How well do first-principles methods describe NaCu2O2 (Pnma)?

Band gap. Calculations give 0.99 eV with r2SCAN meta-GGA, 0.86 eV with r²SCAN+rVV10, 1.45 eV with r²SCAN+U and 2.41 eV with HSE06 hybrid DFT. Measurements give 2.25 eV (optical gap, for light polarised along the Cu²⁺ chains, between 7 and 300 K, by spectroscopic ellipsometry, on a single crystal).